First-principles data

Ge2SeCTe5 (P3m1)
functional: r²SCAN+rVV10
formation energy: 0.5 eV/atom

zinc blende AlP
functional: LDA
compression modulus: 89 GPa
expt.: bulk modulus = 95 GPa

Al2TeSe (R3m)
functional: r²SCAN
hole eff. mass (directional harmonic avg.): 0.378 m_e

full-Heusler Li2NaSb
functional: PBEsol0
calculated smallest direct gap: 3.547 eV

Cu2GaInSe4 (I-4), -1.2% biaxial strain in the (001) plane
functional: PBEsol
a-axis length: 5.594 Å
unit-cell edge length c: 11.53 Å
crystal density: 5.777 g cm⁻³
⟨dNN⟩: 2.414 Å
minimum first-shell distance around Ga: 2.438 Å
distance from gallium to the furthest atom in its first coordination sphere: 2.438 Å

Li5CdAg6Sn4 (Fmm2), uniaxial [001] strain of -3%
functional: PBE
a-axis length: 9.564 Å
b-axis lattice constant: 12.31 Å
unit-cell edge length c: 10.17 Å
crystal density: 7.038 g cm⁻³
⟨dNN⟩: 2.905 Å
minimum first-shell distance around Ag: 2.891 Å

Al4Sb3As (P3m1)
functional: PBE
calculated electronic band gap: 0.2 eV

HgSiCSe, free-standing 2D crystal, biaxially strained in plane by +3%
functional: PBE
lowest zone-center optical phonon frequency (negative if imaginary): -27.03 cm^-1

GeBi2Te4 (I-4m2)
functional: PET-OMAD-S (machine-learned potential)
mean atomic volume: 32 A^3/atom
expt.: GeBi2Te4 (R-3m): volume = 29.61 Å³/atom (diffraction)

CdCrSe2 (R3m), uniaxial [11-20] strain of +2%
functional: SevenNet-0 (machine-learned potential)
mean atomic volume: 27 A^3/atom

VNbO4 (Cmmm), ε_biax = +1% in the (001) plane
functional: r²SCAN
DOS within ~0.2 eV of EF: 0.339 states/eV per atom
near-EF spin polarization: 95.09 %
maximum spin magnetic moment on a single atom: 1.779 Bohr magnetons
strain-induced change in total energy: 4.671 meV per atom
average in-plane stress (tensile positive): 3.894 GPa

Ga2AlPAs2 (I-4m2), +1.5% strain along the [100] axis, no transverse cell relaxation
functional: PET-OMAD-S+D3(BJ) (machine-learned potential)
strain-induced change in total energy: 2.027 meV per atom
σ (uniaxial, tension positive): 2.000 GPa

rutile SnO2, uniaxial [001] strain of -1.5%
functional: revPBE
mean atomic volume: 13 A^3/atom
expt.: unstrained SnO2 (P42/mnm): volume = 11.92 Å³/atom (diffraction)

NiAl (R-3m), ε_biax = +1.6% in the (0001) plane
functional: PBE
mean atomic volume: 13 A^3/atom
expt.: unstrained NiAl (Pm-3m): volume = 11.96 Å³/atom (diffraction)

Fe3Al (Pm-3m), pressurized to 12 GPa
functional: PBE
DOS within ~0.2 eV of EF: 0.627 states/eV per atom
mean Fermi speed: 2.833 10⁵ m/s
near-EF spin polarization: -10.33 %
maximum spin magnetic moment on a single atom: 2.255 Bohr magnetons
enthalpy relative to the Fm-3m phase: 22.18 meV per atom
expt.: Fe3Al (D03, Fm-3m) at ambient pressure: ordered moment = 1.46 μB (for Fe, Fe1 site)

Zn8S2Se3Te3 (Pm), (001)-plane biaxial strain: -4.5%, cell clamped out of plane
functional: PBEsol
remark: doubtful: the gap is so narrow that the bands may be inverted
hole eff. mass (directional harmonic avg.): 0.211 m_e